Computed values

Y2ZnSe4 (space group Fd-3m), Zr substituting for Y, 12.5% Zr; GGA-PBEsol; unit-cell edge length a 11.28 Å; doped-site bond distance d_avg, averaged over the 6 nearest neighbours 2.706 Å; ΔV_atom/V_atom -1.586 %
hexagonal ZnSe, copper incorporated on the zinc sublattice, 8.33% Cu doping, +2% biaxial strain in the (0001) plane; GGA-PBEsol; unit-cell edge length a 4.059 Å; cell parameter along the c axis 6.425 Å; doped-site bond distance d_avg, averaged over the 4 nearest neighbours 2.410 Å; ΔV_atom/V_atom -0.631 %
ZrTi3Si8 (space group C222); GGA-PBEsol; unit-cell edge length a 8.302 Å; lattice constant b 8.634 Å; cell parameter along the c axis 4.841 Å
monoclinic VSnS₄ (space group P2/m), two-dimensional crystal, 1 layer thick; PBE+D3(BJ); unit-cell edge length a 3.427 Å; lattice constant b 6.226 Å
TiV3O8 (space group Immm); GGA-PBE; unit-cell edge length a 5.747 Å; lattice constant b 6.486 Å; cell parameter along the c axis 6.523 Å; calculated density 4.490 g/cm³; ⟨dNN⟩ 1.923 Å; minimum interatomic distance 1.914 Å
SnPt3S2Se6 (space group P3m1), Cl substituting for Se (site 6 of 6), 4.17% Cl; r2SCAN+D3(BJ); unit-cell edge length a 3.703 Å; cell parameter along the c axis 21.92 Å; doped-site bond distance d_avg, averaged over the 3 nearest neighbours 2.560 Å; ΔV_atom/V_atom 0.391 %
epsilon-InSe (space group P-6m2), P substituting for Se (site 2 of 2), 1 in 16; PBE+D3(BJ); unit-cell edge length a 4.042 Å; cell parameter along the c axis 16.22 Å; doped-site bond distance d_avg, averaged over the 3 nearest neighbours 2.517 Å; ΔV_atom/V_atom -1.157 %
2H-TaS₂; r2SCAN+D3(BJ); unit-cell edge length a 3.319 Å; cell parameter along the c axis 12.10 Å; calculated density 7.050 g/cm³; ⟨dNN⟩ 2.466 Å; mean interlayer distance 6.050 Å; vs lab value: a = 3.31, c = 12.1 Å (hexagonal, two-layer), density = 6.86 g/cm³ (hexagonal)
orthorhombic GaAlPSb (space group P222₁); GGA-PBEsol; unit-cell edge length a 5.777 Å; lattice constant b 5.811 Å; cell parameter along the c axis 5.784 Å; calculated density 4.266 g/cm³; ⟨dNN⟩ 2.463 Å; P–neighbour distance averaged over the 4 closest atoms 2.419 Å
CaGa2S4 (space group Cccm); GGA-PBEsol; unit-cell edge length a 6.006 Å; lattice constant b 9.992 Å; cell parameter along the c axis 10.05 Å
trigonal SnGe₆Si (space group P3m1); GGA-PBEsol; unit-cell edge length a 4.067 Å; cell parameter along the c axis 13.36 Å
monoclinic Zn₄S₃Se (space group Cm); GGA-PBEsol; unit-cell edge length a 14.23 Å; lattice constant b 3.833 Å; cell parameter along the c axis 6.637 Å; calculated density 4.529 g/cm³; ⟨dNN⟩ 2.335 Å; β angle of the conventional unit cell 117.8 deg
trigonal YGe₂SbTe₅ (space group P3m1), arsenic incorporated on the tellurium sublattice (next to 3 Sb), dopant: As, 20%; rev-vdW-DF2; unit-cell edge length a 4.154 Å; cell parameter along the c axis 17.40 Å; doped-site bond distance d_avg, averaged over the 3 nearest neighbours 2.768 Å; ΔV_atom/V_atom -4.618 %
GeBi2Se2Te2 (space group R3m); rev-vdW-DF2; unit-cell edge length a 4.223 Å; cell parameter along the c axis 40.42 Å; calculated density 7.211 g/cm³; ⟨dNN⟩ 2.931 Å; mean interlayer distance 13.47 Å
rhombohedral VCr₂AlO₆ (space group R3); GGA-PBE (remark: not the ground state); unit-cell edge length a 4.984 Å; cell parameter along the c axis 13.56 Å
trigonal Sc₂InN₃ (space group P3̄m1), oxygen incorporated on the nitrogen sublattice (next to 3 In and 3 Sc), 1 of 12 replaced; GGA-PBE; unit-cell edge length a 3.243 Å; cell parameter along the c axis 7.900 Å; doped-site bond distance d_avg, averaged over the 6 nearest neighbours 2.343 Å; ΔV_atom/V_atom -0.025 %
FeCoC2O6 (space group R-3); DFT-LDA; unit-cell edge length a 4.599 Å; cell parameter along the c axis 14.34 Å
HfSeTe, two-dimensional crystal; GGA-PBEsol; unit-cell edge length a 3.790 Å; thickness excluding van der Waals radii 3.351 Å
orthorhombic Na₅MnO₄ (space group Pmn2₁), nitrogen incorporated on the oxygen sublattice (site 1 of 3), dopant: N, 6.25%; GGA-PBE; unit-cell edge length a 7.841 Å; lattice constant b 6.080 Å; cell parameter along the c axis 5.906 Å; average nearest-neighbor distance at the doped site 1.731 Å; ΔV_atom/V_atom 0.504 %
Cd5S3Se2 (space group R3m), Cl substituting for S (site 1 of 3), 11.1% Cl; GGA-PBEsol; unit-cell edge length a 4.226 Å; cell parameter along the c axis 51.67 Å; doped-site bond distance d_avg, averaged over the 4 nearest neighbours 2.774 Å; ΔV_atom/V_atom 1.900 %
L10 AuCu (space group P4/mmm); GGA-PBEsol; unit-cell edge length a 2.840 Å; cell parameter along the c axis 3.523 Å; calculated density 15.22 g/cm³; ⟨dNN⟩ 2.672 Å; minimum interatomic distance 2.672 Å; vs lab value: a = 2.8, c = 3.67 Å (X-ray diffraction); AuCu (tetra-auricupride, P4/mmm): density = 15.03 g/cm³
hexagonal WSSe (space group P6̄m2), vanadium incorporated on the tungsten sublattice (next to 6 Se), 1 of 12 replaced; PBE+D3(BJ); unit-cell edge length a 3.218 Å; cell parameter along the c axis 24.73 Å; doped-site bond distance d_avg, averaged over the 6 nearest neighbours 2.469 Å; ΔV_atom/V_atom -0.732 %
orthorhombic HfTiMo₂Si₄ (space group Pmm2), germanium incorporated on the silicon sublattice (next to 2 Hf, 3 Mo, 6 Si and 1 Ti), dopant: Ge, 6.25%; GGA-PBE; unit-cell edge length a 3.038 Å; lattice constant b 7.898 Å; cell parameter along the c axis 5.268 Å; doped-site bond distance d_avg, averaged over the 12 nearest neighbours 2.871 Å; ΔV_atom/V_atom 0.507 %
tetragonal CdCr₂Se₄ (space group I4₁/amd), gold incorporated on the cadmium sublattice, 1 of 4 replaced; r2SCAN meta-GGA; unit-cell edge length a 7.605 Å; cell parameter along the c axis 10.79 Å; ΔV_atom/V_atom -1.225 %